{"compound": "CuPt-ordered InAlP2", "space_group": "R3m", "system": "-1% biaxial strain in the (0001) plane", "method": "GFN1-xTB (tight binding)", "volume [Å³/atom]": 23.5}
{"compound": "Nb2TaN3", "space_group": "P4/mmm", "method": "r²SCAN", "volume [Å³/atom]": 12.7}
{"compound": "Cu4SrP2", "space_group": "R-3m", "method": "PBEsol", "volume [Å³/atom]": 15.2}
{"compound": "Zr2Zn", "space_group": "C2/m", "method": "PET-OMat-S (machine-learned potential)", "volume [Å³/atom]": 20.5}
{"compound": "PbAg2SiS2Se2", "space_group": "Fmm2", "method": "HSE06", "volume [Å³/atom]": 25.2}
{"compound": "SnCdS3", "space_group": "Pnma", "method": "PET-OMAD-S (machine-learned potential)", "volume [Å³/atom]": 21.2}
{"compound": "In5Ge", "space_group": "Cmmm", "method": "HSE06", "remark": "doubtful: it relaxed to a cell whose proportions differ from the given one's by over 8%", "volume [Å³/atom]": 25.4}
{"compound": "rock-salt CaO", "space_group": "Fm-3m", "system": "uniaxial [110] strain of +0.8%", "method": "rev-vdW-DF2", "volume [Å³/atom]": 14.1, "observed": "unstrained CaO (Fm-3m): volume 13.95 Å³/atom (298 K, diffraction)"}
{"compound": "HfTaCN", "space_group": "R3m", "method": "r2SCAN+SOC", "volume [Å³/atom]": 11.4}
{"compound": "SnCuIrHf", "space_group": "I-4m2", "method": "PET-OMAD-S (machine-learned potential)", "volume [Å³/atom]": 16.5}
{"compound": "AlGa2PAs2", "space_group": "P3m1", "method": "PBEsol", "volume [Å³/atom]": 21.9}
{"compound": "MgRaPH", "space_group": "P3m1", "method": "PBEsol", "volume [Å³/atom]": 21.9}